Q: What does BLYP+D3(BJ) give for a neutral P vacancy (site 1 of 2) in rhombohedral In$_{3}$N$_{2}$P (#146) (24-atom cell, from the pure elements) (remark: doubtful: it includes the strain energy of another functional's geometry)?
A: The formation energy is 1.26 eV.

Task: estimate the r2SCAN+D3(BJ) result for monoclinic CuSO$_{4}$ (#11) (remark: not the ground state).
Answer: lattice constant a 4.693 Å, lattice constant b 6.698 Å, lattice constant c 4.725 Å, density 3.574 g/cm³, mean distance to the nearest neighbour 1.566 Å and β of the conventional cell 93.01 °
Experiment gives CuSO4 (chalcocyanite, Pnma) a density of 3.89 g/cm³ (calculated from the cell, X-ray cell).

Q: What does DFT-PBEsol give for a neutral Sb vacancy (4-fold site) in monoclinic Pt$_{2}$BaSb$_{2}$ (#12) (40-atom cell, from the pure elements) (remark: doubtful)?
A: The formation energy is 1.55 eV.

Task: estimate the DFT-r2SCAN result for rhombohedral Sn$_{6}$InCuAu$_{4}$ (#146).
Answer: density of states within about 0.4 eV of the Fermi level 0.372 states/eV per atom

Task: estimate the DFT-r2SCAN result for triclinic CsHIF$_{7}$(100) surface (#2) (10.2 Å film).
Answer: distance between the film's outermost nuclei 9.588 Å and shortest distance between two atoms 0.983 Å

Q: What does DFT (LDA) give for Mg7BiTe8 (P-4m2) (far pair) (remark: doubtful: it includes the strain energy of another functional's geometry)?
A: The interaction energy of the pair (negative for attraction) is -0.290 eV.

Task: estimate the DFT-PBEsol result for a neutral Mn interstitial in tetragonal Al$_{8}$Mn$_{4}$La (#139) (26-atom cell) (remark: not the ground state; doubtful).
Answer: density of states within about 0.4 eV of the Fermi level 0.744 states/eV per atom, spin polarisation near the Fermi level -13.25 %, net spin moment of the cell 9.294 μB and largest spin moment on one atom 2.383 μB

Q: What does DFT-PBEsol give for tetragonal In$_{5}$RhCe (#123)?
A: The lattice constant a is 4.630 Å and the lattice constant c is 7.432 Å.
Experimentally, it has a = 4.638, c = 7.521 Å (tetragonal HoCoGa5-type, single crystal, 1.9 K, single-crystal neutron diffraction).

Q: What does DFT-HSE06 give for hexagonal AlNi$_{5}$(10$\bar{1}$0) surface (#189) (11.2 Å film) (remark: doubtful)?
A: The work function is 4.13 eV.

Q: What does SG4 give for cubic TlHg(110) surface (#221) (8.0 Å film)?
A: The calculated band gap is 0.00 eV.

Task: estimate the AM05 result for Hg substituting for Zn (site 2 of 2) in BaPdZn2 (R3m) (1 in 16) (remark: doubtful: it includes the strain energy of another functional's geometry).
Answer: substitution energy -0.11 eV

Task: estimate the DFT-PBEsol result for a neutral Mg-on-Y antisite in D019 Mg3Y (P63/mmc) (24-atom cell, Y-rich).
Answer: formation energy 0.82 eV

Task: estimate the PBEsol+SOC result for the (110) surface of Heusler TiCo2Al (Fm-3m) (4.1 Å film) (remark: doubtful: it includes the strain energy of another functional's geometry).
Answer: surface energy 2.35 J/m2

Task: estimate the DFT-r2SCAN result for C-type Gd$_{2}$O$_{3}$.
Answer: formation energy -3.72 eV/atom
Experiment gives it a formation enthalpy of -434 kcal/mol (298 K).

Task: estimate the DFT-PBEsol result for a Mo-for-W substitution in tetragonal W$_{2}$Ta (#139) (1 in 18).
Answer: density of states within about 0.4 eV of the Fermi level 0.416 states/eV per atom

Q: What does r2SCAN+D3(BJ)-ATM give for a Bi-for-Sn substitution in monoclinic SnHfS$_{4}$ (#12) (1 in 6)?
A: The substitution energy is 1.18 eV.